DFT results

SevenNet-0 (machine-learned potential) gives CdZnSeTe in Ima2 an energy difference ΔE with respect to the Pmm2 ordered configuration of 2.115 meV atom⁻¹.
PET-OMat-S (machine-learned potential) predicts that iron nickel oxide (Fe3NiO4) in Pmmm, No. 47 ((001) plane strained biaxially by -2%) has a volume of 10 Å³ per atom.
DFT-PBE gives ordered Ta0.4Nb0.6N in P-6m2, No. 187 ((0001) plane strained biaxially by -1.5%) an elastic strain energy of 11.88 meV atom⁻¹ and an average in-plane stress (tensile positive) of -11.91 GPa.
SevenNet-l3i5 (machine-learned potential) gives MoRe3S4Te4 in R3m (+1.5% biaxial strain in the (0001) plane) a volume of 23 Å³ per atom.
DFT-PBE gives Ba2ZrTiO6 in P4/mmm (+2% biaxial strain in the (001) plane) an electron band mass of 0.66 mₑ.
PET-MAD-S 1.6+D3(BJ) (machine-learned potential) gives 2H-WSSe in P63mc, No. 186 a volume of 19 Å³ per atom.
DFT-PBE gives intermetallic Lu3Co3Bi4 in I-43d, No. 220 a unit cell dimension a of 9.626 Å.
PBE+D3(BJ) gives niobium titanium sulfide (NbTiS4) in P-6m2, No. 187 a density of states N(E) averaged over approximately E_F ± 0.2 eV of 0.526 states/eV per atom, a G_H of 21.28 GPa, an aggregate Young's modulus Y (VRH) of 56.49 GPa, a single-crystal elastic constant C11 of 171.5 GPa, a single-crystal elastic constant C12 of 56.18 GPa and a single-crystal elastic constant C13 of 13.96 GPa.
rev-vdW-DF2 predicts that lead tin oxide (Pb3SnO4) in I4mm, No. 107 has an E_f of -1.3 eV atom⁻¹.
LAK gives a sheet of Si an average two-dimensional elastic modulus E_2D of 81.22 N/m.
GFN1-xTB (tight binding) predicts that cobalt nickel silicide (CoNiSi2) in Pmn21, No. 31 ((100) plane strained biaxially by -1%) has a volume of 13 Å³ per atom.
DFT-PBE gives ordered Mg0.5Zn0.5Te in Pmc21, No. 26 an E_f of -0.7 eV atom⁻¹.
DFT-PBEsol gives ordered CdSe0.5Te0.5 in P3m1, No. 156 a bulk modulus B_0 of 45 GPa.
rVV10 predicts that tungsten selenide (WSe2) in R3m, No. 160 (same cell size and shape as WS2) has a computed electronic band gap of 0.7 eV. Experimentally, unstrained WSe2 (2H, P63/mmc) has a band gap of 1.2 eV.
DFT-r2SCAN gives tantalum tungsten molybdenum phosphide (TaWMo2P4) in Pmm2, No. 25 a volume of 15 Å³ per atom.
DFT-HSE06 predicts that GeSi2O6 in C2, No. 5 has a computed minimum vertical band gap of 6.695 eV.